First-principles data

Task: estimate the MACE-MPA-0 (machine-learned potential) result for Cu2Zn4GeSi (P-6m2).
Answer: bulk modulus B_0 91 GPa

Q: What does DFT-HSE06 give for YN2 (C2/c)?
A: The enthalpy of formation is -0.7 eV/atom.

Task: estimate the DFT-HSE06 result for In2Ga2AlAs5 (I-4m2) (-1.6% equibiaxial strain in (001)).
Answer: average volume per atom 25 Å³ per atom

Task: estimate the DFT (LDA) result for LiMgGaO3 (Imm2).
Answer: average volume per atom 9 Å³ per atom

Task: estimate the PET-OMAD-S (machine-learned potential) result for TlInS2 (R3m).
Answer: second-order elastic constant C44 20.84 GPa, ν_H 0.307, longitudinal wave speed c_L in a polycrystal 3.460 km/s, polycrystalline shear wave velocity 1.827 km/s and θ_D from elastic constants 212.5 K

Task: estimate the vdW-DF2 result for MgCdZn2Se4 (I-42m).
Answer: calculated energy gap 0.8 eV

Task: estimate the DFT-PBEsol result for Y2ZrP3 (I4/mmm) (+1% biaxial strain in the (001) plane, other dimensions held).
Answer: frequency of the lowest Γ-point optical mode (negative values denote imaginary frequencies) 103.2 cm-1

Task: estimate the r²SCAN+D3(BJ)-ATM result for Ca2V2O7 (P-1) (+2% biaxial strain in the (001) plane, other dimensions held).
Answer: calculated lowest direct bandgap 3.164 eV
Experiment gives unstrained Ca2V2O7 (P-1) a band gap of 2.67 eV (powder, UV-visible absorption edge).

Task: estimate the DFT (LDA) result for NbCo4Al5 (P4/mmm).
Answer: enthalpy of formation -0.6 eV/atom

Q: What does DFT-PBEsol give for Cu2HgSnTe4 (I-42m) (ε_biax = +2.25% in the (001) plane, all other strains zero)?
A: The ΔE vs. the undeformed cell is 9.683 meV/atom and the average in-plane normal stress (+ tensile, − compressive) is 2.221 GPa.

Task: estimate the DFT-PBEsol result for Pd6CuNiZn4 (I4/mmm).
Answer: calculated energy gap 0.0 eV

Q: What does DFT-PBEsol give for Zr3GeSn2 (P3m1) (remark: without LO-TO splitting)?
A: The ω_max(Γ) is 237 cm-1.

Task: estimate the DFT-HSE06 result for CdHgSe2 (R3m).
Answer: calculated energy gap 0.5 eV

Q: What does PET-MAD-S 1.6 (machine-learned potential) give for Al2WMo (P4mm)?
A: The frequency of the lowest Γ-point optical mode (negative values denote imaginary frequencies) is 155.8 cm-1.

Q: What does DFT-r2SCAN give for Zn2AlBiO6 (R3) (-1% equibiaxial strain in (11-20))?
A: The c-axis length is 13.80 angstrom, the theoretical density is 7.183 g/cm3, the mean nearest-neighbour distance is 1.951 angstrom, the minimum first-shell coordination distance d_min of Zn is 1.992 angstrom and the relative change in the (11-20) interplanar spacing is 0.792 %.

Task: estimate the DFT (LDA) result for silver zinc tin sulfide (Ag2ZnSnS4) (I-42m) (ε_biax = +1% in the (110) plane, all other strains zero) (remark: doubtful: the gap is so narrow that the bands may be crossed or inverted).
Answer: calculated lowest direct bandgap 0.025 eV

Q: What does DFT-PBEsol give for CaPtCuSi2 (I-4m2)?
A: The bulk modulus B_0 is 119 GPa.

Q: What does G0W0+BSE give for KLaTl2I6 (R3) (remark: doubtful)?
A: The E_B of the lowest-lying direct exciton is 0.926 eV, the E_opt (first bright exciton) is 4.284 eV and the BSE refractive index at 589 nm is 2.033.

Task: estimate the PBE0 result for MgCdGe2As4 (I-4).
Answer: frequency of the lowest Γ-point optical mode (negative values denote imaginary frequencies) 60.80 cm-1

Q: What does DFT-HSE06 give for SrCdBiF (P4/nmm) ([110] axis strained uniaxially by -1%)?
A: The a is 4.519 angstrom, the c-axis length is 9.721 angstrom, the theoretical density is 7.163 g/cm3, the mean nearest-neighbour distance is 2.776 angstrom, the minimum first-shell coordination distance d_min of Cd is 2.985 angstrom and the distance from cadmium to the furthest atom in its first coordination sphere is 3.218 angstrom.

Q: What does HISS give for Sc2MoZn (P4/mmm)?
A: The density of states within about 0.2 eV of the Fermi energy is 0.972 states/eV per atom and the mean carrier speed at the Fermi energy is 3.970 10⁵ m/s.

Q: What does DFT-PBEsol give for GdIr2Ga2 (I4/mmm) (-2% uniaxial strain along [001])?
A: The average volume per atom is 17 Å³ per atom.

Q: What does DFT-r2SCAN give for Ag3Cu (P4/mmm)?
A: The resistivity ρ at 300 K is 2 μΩ-cm.

Q: What does vdW-DF-cx give for tantala (Ta2O5) (Cmmm) (ε_biax = +3.6% in the (100) plane, all other strains zero)?
A: The ΔE vs. the undeformed cell is 59.42 meV/atom and the average in-plane normal stress (+ tensile, − compressive) is 17.54 GPa.

Q: What does rSCAN give for Ti3Ta3C4Si2 (P3m1) (remark: doubtful: it includes the strain energy of another functional's geometry)?
A: The enthalpy of formation is -0.8 eV/atom.

Q: What does DFT-r2SCAN give for ScRh2NiB (P4/mmm) (+3% equibiaxial strain in (110)) (remark: without LO-TO splitting)?
A: The ω_max(Γ) is 563 cm-1.

Q: What does DFT-PBEsol give for CaMg2H6 (P4/mmm)?
A: The bulk modulus B_0 is 45 GPa.

Task: estimate the optB88-vdW result for RuSi (Pnma) (remark: doubtful: it includes the strain energy of another functional's geometry).
Answer: enthalpy of formation -0.4 eV/atom
Experimentally, RuSi (phase not stated) has a formation enthalpy of -84.098 kJ/mol, or -0.43581 eV/atom.

Q: What does MACE-MPA-0 (machine-learned potential) give for zirconium germanate (ZrGeO4) (Cmmm) (+3% equibiaxial strain in (001))?
A: The average volume per atom is 12 Å³ per atom.
In the lab, unstrained ZrGeO4 (I41/a) shows a volume of 10.41 Å³/atom (diffraction).

Task: estimate the SevenNet-0 (machine-learned potential) result for LiCuSc2Se4 (I-42m).
Answer: average volume per atom 26 Å³ per atom

Task: estimate the TM result for HgCd4Se5 (R3m) (remark: doubtful: it includes the strain energy of another functional's geometry).
Answer: enthalpy of formation -0.4 eV/atom

Task: estimate the rMS-RPBEl result for Al3BN2P2 (P3m1).
Answer: average volume per atom 13 Å³ per atom